According to r2SCAN with spin–orbit coupling, YRhGe2 in Immm (remark: The undoped crystal's own electrons and holes change the coefficient by 10 μV/K or more up to 10²¹ per cm³ at 300 K, up to 10²¹ at 600 K and up to 10²¹ at 900 K, and the second set's often at heavier doping and lower temperature too. Those values, of which some even have their sign reversed, hang on the overlap, and on giving electrons and holes the same relaxation time) has a Seebeck coefficient S_c of the undoped material at 300 K of -15 uV/K, a Seebeck coefficient S_c of the undoped material at 600 K of -18 uV/K and a Seebeck coefficient S_c of the undoped material at 900 K of -22 uV/K.

At the PBEsol+U level, intermetallic EuMg2Bi2 in P-3m1, trigonal shows a maximum polar-mode LO frequency ω_LO of 234 cm-1.

According to HSE06 with spin–orbit coupling, holes in pyrochlore Y2Ge2O7 in Fd-3m has a peak relaxation-time-normalized power factor at 300 K of 36 ×10¹⁰ W/(m K² s), a peak relaxation-time-normalized power factor at 600 K of 53 ×10¹⁰ W/(m K² s) and a peak relaxation-time-normalized power factor at 900 K of 55 ×10¹⁰ W/(m K² s).

At the DFT-r2SCAN level, γ0-Li2MgSiO4 shows an isochoric specific heat capacity (298 K) of 1.01 J g⁻¹ K⁻¹.

According to DFT-r2SCAN, Zr12InAl3 in P4/mmm has a (1/ρ)(dρ/dT) at 300 K of 0.36 % per K, a 77 K resistivity of 7.2 μΩ cm, a lowest 8 nm nanowire resistivity among the three axes at 300 K of 62 μΩ cm, a current-weighted electron mean free path at 300 K of 3.9 nm, a transport relaxation time τ_tr (Drude model, 300 K) of 9.3 fs and an electronic part of the thermal conductivity at 300 K derived from the electrical resistivity via the W–F law of 16 W/m·K.

According to DFT-r2SCAN, YbZn2P2 in P-3m1 has an average volume per atom of 18 Å3/atom. In experiments on it, the volume is 19.02 Å³/atom (diffraction).

At the r2SCAN with spin–orbit coupling level, Ag3PSe4 in Pmn21 (remark: The undoped crystal's own electrons and holes change the coefficient by 10 μV/K or more up to 10¹⁹ per cm³ at 900 K, and the second set's often at heavier doping and lower temperature too. Those values hang on the gap, and on giving electrons and holes the same relaxation time. r2SCAN usually makes a gap too narrow. HSE06 gives these bands a gap of 1.40 eV) shows an intrinsic σ/τ along the a axis at 600 K of 0.0027 ×10¹⁸ per Ω m s, an intrinsic σ/τ along the a axis at 900 K of 0.071 ×10¹⁸ per Ω m s, an intrinsic b-axis conductivity per unit relaxation time (σ_b/τ) at T = 600 K of 0.0019 ×10¹⁸ per Ω m s, an intrinsic b-axis conductivity per unit relaxation time (σ_b/τ) at T = 900 K of 0.049 ×10¹⁸ per Ω m s, an undoped electrical conductivity over relaxation time along the c axis at 600 K of 0.0018 ×10¹⁸ per Ω m s and an undoped electrical conductivity over relaxation time along the c axis at 900 K of 0.042 ×10¹⁸ per Ω m s.

According to HSE06 with spin–orbit coupling, positive charge carriers (holes) in MgGe2Se3 in Immm, orthorhombic has a S (900 K, doping 1e+18 cm⁻³) of 469 uV/K, a S (900 K, doping 1e+19 cm⁻³) of 348 uV/K, a S (900 K, doping 1e+20 cm⁻³) of 179 uV/K and a S (900 K, doping 1e+21 cm⁻³) of 94 uV/K.

According to DFT-r2SCAN, wurtzite BP in P6_3mc, hexagonal has a root-mean-square displacement of B along one axis at 298 K of 0.060 Å and a root-mean-square displacement of P along one axis at 298 K of 0.052 Å.

According to r2SCAN+rVV10, the indium selenide In2Se3 in Cc, monoclinic (600 K) has a frequency at 50% cumulative lattice thermal conductivity of 26 cm-1 and a frequency at 90% cumulative lattice thermal conductivity of 65 cm-1.

At the r2SCAN and HSE06 level, CuPtF6 in P-1 shows a maximum polar-mode LO frequency ω_LO of 654 cm-1.

According to DFT-r2SCAN, the zinc platinum iridium oxide ZnPtIrO6 in P-31c, trigonal (remark: without LO-TO splitting) has a maximum zone-center phonon frequency (no LO-TO splitting) of 675 cm-1.